First-principles data

Compound; Space group; System; Theory; Result; lab value
In3Ga2Al2P7; R3m; -; HSE03; theoretical Eg^dir 1.759 eV; -
trigonal BaCu2Te2; P-3m1; -; DFT-HSE06; theoretical Eg^dir 1.841 eV; -
rhombohedral K2LiSb; R3m; -; HSEsol; "theoretical Eg^dir 1.183 eV; direction-averaged hole mass mh (harmonic mean) 0.422 mₑ"; -
tetragonal ordered PbSe0.5Te0.5; P4/nmm; (001) biaxial strain, ε∥ = +2.4%, ε⊥ = 0; DFT-HSE06; "theoretical Eg^dir 0.964 eV; average of the two in-plane principal stresses (tension taken as positive) 2.611 GPa"; unstrained PbSe0.5Te0.5 (alloy, Fm-3m): band gap = 0.3 eV (300 K, optical gap)